First-principles data

K4PdSn4 intermetallic in No. 86; DFT-PBE; volume: 37.6 Å³ per atom
strontium manganese oxide (SrMn2O4) in No. 40; r²SCAN+U+rVV10; net magnetic moment: 0.00 μB per atom
uranium borocarbide in No. 63; DFT (r2SCAN); formation energy: -0.52 eV per atom
cobalt vanadium oxide (Co2VO5) in No. 15; r²SCAN+U; energy above competing phases: 66 meV/atom
Ba2LuNbO6 in Fm-3m; hybrid DFT (HSE06); computed least direct gap: 4.53 eV
Cs2TlNiO4 in P-1; r²SCAN+U; computed band gap: 1.96 eV
Fe(OH)2F in C2; DFT (r2SCAN); largest atomic moment: 3.89 μB; magnetisation: 0.00 T; lead of parallel spins over the best other order: -215 meV per magnetic atom
rubidium iron iodide (Rb2FeI4) in No. 4; r²SCAN+U+rVV10; net magnetic moment: 0.00 μB per atom
lithium strontium palladium hydride (LiSr2PdH6) in No. 225; DFT (r2SCAN); density: 4.30 g/cm³; energy above competing phases: 85 meV/atom; cohesive energy: 2.84 eV/atom; states at Fermi level: 0.19 per eV per atom
Bi5Br9F6 in P3; DFT-PBE; computed least direct gap: 2.48 eV
CsLi2Bi intermetallic in No. 59; DFT (r2SCAN); volume: 33.8 Å³ per atom
3R-AgNiO2 in R-3m; DFT (r2SCAN); volume: 11.3 Å³ per atom [experimental value: volume = 11.45 Å³/atom (diffraction)]
Al4O5F2 in No. 38; DFT-PBE; net magnetic moment: 0.00 μB per atom
scandium rhodium antimonide (ScRh2Sb) in No. 225; DFT-PBE; formation energy: -0.76 eV per atom
Nb9O18I10 in C2/m, no spin; r²SCAN+rVV10; computed band gap: 0.73 eV
cesium gallium telluride (CsGaTe2) in No. 122; DFT (r2SCAN); net magnetic moment: 0.00 μB per atom